Simulation summary

## TiCr2S6 (C2/m, monoclinic), +1.5% [010] uniaxial strain
LDA results
electronic density of states near the Fermi level (within about 0.2 eV): 0.466 states/eV per atom
electron spin polarization in an energy window around EF: 64.53 %
maximum site-projected spin moment: 2.633 Bohr magnetons

## rhombohedral S (R-3, rhombohedral), at a pressure of 0.5 GPa
GW (G0W0@r2SCAN) results
computed minimum direct band gap: 3.980 eV

## MgSnF6 (P312, trigonal)
PET-MAD-S 1.6 (machine-learned potential) results
elastic constant C44: 54.39 GPa
VRH Poisson's ratio: 0.209
longitudinal wave velocity of the polycrystalline aggregate: 4.988 km/s
vt (polycrystal): 3.026 km/s
Debye temperature (elastic): 429.6 K

## InCl3, freestanding sheet, cell parameters taken from InBr3
HSE06+BSE results
ground-state direct-exciton binding energy: 2.166 eV
lowest dipole-allowed exciton energy: 2.883 eV

## U2Ta (P6/mmm, hexagonal)
PET-MAD-S 1.6 (machine-learned potential) results
remark: without LO-TO splitting
maximum zone-center phonon frequency (no LO-TO splitting): 116 cm^-1

## Ti2Co3Ni2Al3 (P4mm, tetragonal), at a pressure of 8 GPa
PBEsol results
spectral reflectance at 589 nm: 49.99 %
index of refraction at 589 nm: 3.096
k (589 nm): 2.826
index of refraction at 193 nm: 1.601
k (193 nm): 2.266

## InGaAl4As4P2 (Cm, monoclinic)
MACE-MPA-0+D3(BJ) (machine-learned potential) results
arithmetic mean of the Voigt and Reuss shear moduli: 35.75 GPa
aggregate Young's modulus Y (VRH): 94.06 GPa
VRH Poisson's ratio: 0.316
empirically estimated Vickers hardness: 5.398 GPa
longitudinal wave velocity of the polycrystalline aggregate: 5.771 km/s
vt (polycrystal): 2.995 km/s

## RuGaO3 (R-3, rhombohedral)
PBEsol results
electronic density of states near the Fermi level (within about 0.2 eV): 0.436 states/eV per atom
electron spin polarization in an energy window around EF: -94.33 %
maximum site-projected spin moment: 0.876 Bohr magnetons

## RbCrS2O8 (P-3, trigonal)
PET-OMat-S (machine-learned potential) results
V/N: 14.9 A^3/atom

## ZnGeO3 (R-3, rhombohedral)
rigid-ion Morse (force field) results
V/N: 9.8 A^3/atom

## FeAl (Pnma)
v2-sregTM results
total magnetic moment per atom: 1.00 μ_B/atom

## TiSiGe (Amm2, orthorhombic), under biaxial strain of +1.5% in the (010) plane
HSE06 results
electronic density of states near the Fermi level (within about 0.2 eV): 0.174 states/eV per atom

## ordered Na0.5Li0.5VSe1.5S0.5 (C2/m, monoclinic), under biaxial strain of -1.5% in the (001) plane
MACE-MPA-0 (machine-learned potential) results
V/N: 18.1 A^3/atom

## Ti4CoNi3Ge4 (I-42m)
PET-OMat-S (machine-learned potential) results
bulk elastic modulus: 145 GPa

## NaCl-type ScSe, under biaxial strain of -1.5% in the (111) plane
WC results
V/N: 19.5 A^3/atom
experiment: unstrained ScSe (Fm-3m): volume = 20.09 Å³/atom (diffraction)

## FePdNi6 (P4/mmm, tetragonal)
PET-OMat-S (machine-learned potential) results
E_f: -0.03 eV atom⁻¹

## Au2SnSb (P-6m2, hexagonal)
r²SCAN results
remark: doubtful
⟨vF⟩: 8.457 10⁵ m/s

## TiMoS4 (P-6m2, hexagonal)
r2SCAN+D3(BJ) results
a-axis lattice constant: 3.243 Å
lattice parameter c: 12.14 Å
volumetric mass density: 4.086 g/cm^3
average nearest-neighbor distance: 2.413 Å
shortest Mo nearest-neighbour distance: 2.417 Å
d_max from Mo to its first coordination shell: 2.417 Å

## PuRu (Pm-3m, cubic), uniaxial [110] strain of +2.4%, laterally clamped
LDA results
remark: doubtful
total magnetic moment per atom: 2.13 μ_B/atom

## PtSn4-type IrSn4, -1% [001] uniaxial strain
OFR2 results
computed bandgap: 0.00 eV
experiment: unstrained IrSn4 (I41/acd): band gap = 0 eV (a metal, no gap)

## VCu5 (Cmmm, orthorhombic)
PBEsol results
V/N: 11.9 A^3/atom

## Mg2PbZnTe4 (Pm, monoclinic)
r²SCAN results
a-axis lattice constant: 7.613 Å
cell parameter along the b axis: 4.533 Å
lattice parameter c: 8.703 Å
volumetric mass density: 5.065 g/cm^3
average nearest-neighbor distance: 2.753 Å
cell angle beta (conventional cell): 114.8 °

## Ca2PdAu3Cd2 (P3m1, trigonal)
PBEsol results
elastic constant C33: 115.5 GPa
elastic constant C44: 26.12 GPa
VRH Poisson's ratio: 0.362
longitudinal wave velocity of the polycrystalline aggregate: 3.395 km/s
vt (polycrystal): 1.579 km/s
Debye temperature (elastic): 191.9 K

## LaAu2Si2 (P4/nmm, tetragonal)
PBEsol results
V/N: 19.2 A^3/atom
experiment: LaAu2Si2 (I4/mmm): volume = 19.15 Å³/atom (diffraction)